| Crystal | Symmetry | System | Theory | Atomic volume [Å³ per atom] | measured |
|---|---|---|---|---|---|
| hexagonal ZrZnP | P6̄2m, No. 189 | - | PBEsol | 15.6 | - |
| tetragonal SrHfSb₂Se₂ | P4mm, No. 99 | - | PBEsol | 25.0 | - |
| TaTiSi | P3212 | - | r²SCAN | 15.9 | - |
| gallium monophosphide | - | (001) in-plane biaxial strain of +2.4% | PBE+D3 | 21.4 | unstrained GaP (F-43m): volume = 20.24 Å³/atom (diffraction) |
| SiO2 | Pna21 | - | non-SCC DFTB (tight binding) | 13.9 | SiO2 (P3221): volume = 12.56 Å³/atom (diffraction) |
| SiSn | I-4m2 | at 6 GPa | GFN1-xTB (tight binding) | 18.0 | - |
| orthorhombic Cd₃BeSe₄ | Cmmm, No. 65 | - | PET-OMat-S (machine-learned potential) | 22.4 | - |
| trigonal Cd₂AsCl | P3m1, No. 156 | - | PBE | 31.0 | - |
| tetragonal Cd₂HgTe₃ | I4̄m2, No. 119 | - | PET-OMAD-S (machine-learned potential) | 34.4 | - |
| rhombohedral Sc₃InO₆ | R3, No. 146 | - | MACE-MPA-0 (machine-learned potential) | 12.3 | - |
| SnWSe5 | I4mm | - | PBEsol | 44.8 | - |
| cubic carbon | Fd3̄m, No. 227 | - | PET-OMat-S+D3(BJ) (machine-learned potential) | 5.6 | volume = 5.67 Å³/atom (diffraction) |